With DFT-PBE, we obtain for wurtzite cadmium selenide (ε_[0001] = +1%, uniaxial) a mean atomic volume of 30 Å³ per atom. In experiments on unstrained CdSe (P63mc), the volume is 28.05 Å³/atom (diffraction). With WC, we obtain for intermetallic PtCuAl2 [#99] an electronic density of states near the Fermi level (within about 0.2 eV) of 0.256 states/eV per atom and an average vF of 8.432 10⁵ m/s.